Computed values

compound, space group, case, experiment, method, remark, result
Y2SnSe4, No. 12, -, -, HSE06, without LO-TO splitting, highest phonon wavenumber at q = 0 (without LO–TO splitting) 207 cm⁻¹
C15 TaV2, Fd-3m, -, volume = 15.29 Å³/atom (diffraction), HSE06, -, volume 15 Å^3/atom
AgSeO3, P21/m, -, -, r2SCAN, -, wavenumber of the lowest-lying optical phonon at the Brillouin zone centre (negative if imaginary) -71.91 cm⁻¹
B2 MnPd, Pm-3m, +1% biaxial strain in the (110) plane, -, r2SCAN, not the ground state, net magnetization 2.3 μB/atom
NaSrSeCl, No. 160, -, -, PET-OMat-S (machine-learned potential), -, wavenumber of the lowest-lying optical phonon at the Brillouin zone centre (negative if imaginary) 86.87 cm⁻¹; orientation-averaged phonon thermal conductivity at room temperature 1.872 W m⁻¹ K⁻¹; κL perpendicular to c at room temperature 2.372 W m⁻¹ K⁻¹; lattice thermal conductivity in the c direction at room temperature 0.871 W m⁻¹ K⁻¹; average lattice thermal conductivity of the isotopically pure crystal at room temperature 1.880 W m⁻¹ K⁻¹
HfAuAl, P-62m, -, -, PET-OMat-S (machine-learned potential), -, G_VRH 59.55 GPa; isotropic Young's modulus in the Voigt–Reuss–Hill (VRH) scheme 155.3 GPa; E − E(F-43m) -52.04 meV per atom; Poisson's ratio from the Hill-averaged bulk and shear moduli 0.304; longitudinal sound velocity vl (polycrystalline) 4.179 km/s; isotropic aggregate VS 2.219 km/s
SnTe2, P-3m1, -, -, BEEF-vdW, -, enthalpy of formation -0.1 eV atom⁻¹
VAgZn2, No. 123, -, -, PBEsol, -, wavenumber of the lowest-lying optical phonon at the Brillouin zone centre (negative if imaginary) 95.71 cm⁻¹; basal-plane resistivity due to electron-phonon scattering at room temperature 17.56 μΩ-cm; c-axis electron-phonon resistivity at room temperature 23.86 μΩ-cm; EPC constant λ 0.393; conduction-electron mean free path at room temperature 6.330 nm
Co4NiPtGa6, I4/mmm, at 10 GPa, -, HISS, -, calculated bandgap 0.0 eV
Au3Cu5, No. 65, -, -, PET-MAD-S 1.6 (machine-learned potential), -, volume 14 Å^3/atom
Pb3Sn2Se4Te, No. 160, -, -, r2SCAN, -, hole effective mass (harmonic mean over directions) 0.121 m_0
Y2Sc, No. 63, -, -, PBEsol, -, volume 29 Å^3/atom